Simulation summary

LuCd (Pm-3m), lattice parameters set to LuZn values
functional: LDA+SOC
electronic DOS in a window of about ±0.2 eV centered on the Fermi energy: 1.032 states/eV per atom
Fermi-surface average of v<sub>F</sub>: 3.166 10⁵ m/s

CaHgO2 (R-3m)
functional: HSE06@PBE
calculated E<sub>g</sub>: 3.9 eV

HgMgS2 (P3m1)
functional: PET-MAD-S 1.6 (machine-learned potential)
remark: doubtful
mean κ<sub>lat</sub> (T = 300 K): 3.275 W/m·K
in-plane (⊥ c) lattice thermal conductivity at room temperature: 4.143 W/m·K
κ<sub>ph</sub> ∥ c at room temperature: 1.538 W/m·K
isotropic average of the lattice thermal conductivity tensor at room temperature in the absence of isotopic disorder: 3.335 W/m·K

omega-phase titanium
functional: PBEsol
softest optical mode frequency at q = 0 (negative if unstable): 138.6 1/cm

C54 TiSi2 (Fddd), +1.5% uniaxial strain along [010], other dimensions held
functional: WC
electronic DOS in a window of about ±0.2 eV centered on the Fermi energy: 0.367 states/eV per atom

RbAuTe (P63/mmc)
functional: PBEsol
compression modulus: 32 GPa

ordered Li<sub>2</sub>Se<sub>0.25</sub>S<sub>0.75</sub> (Pm-3m)
functional: PET-OMat-S (machine-learned potential)
mean atomic volume: 16 Å³/atom

Pt (Fm-3m), -3% biaxial strain in the (001) plane
functional: r2SCAN
mean atomic volume: 15 Å³/atom
experimental value: unstrained Pt (Fm-3m): volume = 15.08 Å³/atom (diffraction)

TaCuNiAl (P4mm)
functional: PBEsol
remark: doubtful
Drude plasma frequency for light polarized along c: 4.895 eV

tetragonal lead(II) titanate (P4mm)
functional: PET-OMAD-S (machine-learned potential)
compression modulus: 76 GPa
experimental value: bulk modulus = 81.56 GPa

infinite-layer CaCuO<sub>2</sub>, pressurized to 5 GPa
functional: PBE+D3
electronic DOS in a window of about ±0.2 eV centered on the Fermi energy: 0.176 states/eV per atom
Fermi-surface average of v<sub>F</sub>: 6.646 10⁵ m/s

germanium(IV) oxide (I4<sub>1</sub>/amd)
functional: PET-OMAD-S (machine-learned potential)
mean atomic volume: 10 Å³/atom
experimental value: GeO2 (P42/mnm): volume = 9.26 Å³/atom (diffraction)

hcp elemental cadmium
functional: r2SCAN
remark: without LO-TO splitting
maximum zone-center phonon frequency (no LO-TO splitting): 91 1/cm

rock-salt RbBr (Fm-3m), at 3 GPa
functional: PBE
compression modulus: 26 GPa
experimental value: RbBr (NaCl structure, Fm-3m) at ambient pressure: bulk modulus = 13.4 GPa

SiC (P63/mmc)
functional: PET-OMat-S (machine-learned potential)
formation energy from the elements: 0.5 eV atom⁻¹
experimental value: SiC (β, F-43m): formation enthalpy = -65 kJ/mol, or -0.337 eV/atom (298.15 K)

Mo<sub>3</sub>Ni (Pm-3m)
functional: SCAN
formation energy from the elements: 0.2 eV atom⁻¹